With vdW-DF2, we obtain for L12 Cu<sub>3</sub>Pt a cell length a of 3.857 Å. When it is measured, a = 3.717 Å (cubic). With r2SCAN meta-GGA, we obtain for scheelite-type barium molybdate(VI) (I4<sub>1</sub>/a, tetragonal) a cell length a of 5.631 Å and a lattice constant c of 12.815 Å. When it is measured, a = 5.608, c = 12.702 Å (tetragonal, solid-state reaction at 900 C for 15 h, powder XRD). With RPBE, we obtain for EuKSiS<sub>4</sub> (P2<sub>1</sub>, monoclinic) a cell length a of 6.751 Å, a unit-cell parameter b of 6.915 Å, a lattice constant c of 8.970 Å and a beta of 106.36 deg. With BEEF-vdW, we obtain for diphosphorus pentaselenide (P2<sub>1</sub>/c, monoclinic) a cell length a of 7.287 Å, a unit-cell parameter b of 22.242 Å, a lattice constant c of 6.286 Å and a beta of 114.71 deg. With HSEsol, we obtain for Al<sub>3</sub>Pd<sub>2</sub>Sm (P6/mmm, hexagonal) a cell length a of 5.387 Å and a lattice constant c of 4.161 Å. Measurements on it find a = 5.397, c = 4.199 Å (single crystal, 20 K, single-crystal neutron diffraction). With HSE06+D3, we obtain for jeppeite (potassium hexatitanate) (C2/m, monoclinic) a cell length a of 15.420 Å, a unit-cell parameter b of 3.756 Å, a lattice constant c of 9.038 Å and a beta of 99.69 deg. With PBE+D3, we obtain for benitoite-type TiBaSi<sub>3</sub>O<sub>9</sub> a cell length a of 6.663 Å and a lattice constant c of 9.837 Å. Experiment gives TiBaSi3O9 (P-6c2) a = 6.61, c = 9.73 Å. With r2SCAN meta-GGA, we obtain for Tl2Te (C2/c) a cell length a of 16.060 Å, a unit-cell parameter b of 9.125 Å, a lattice constant c of 31.855 Å and a beta of 99.75 deg.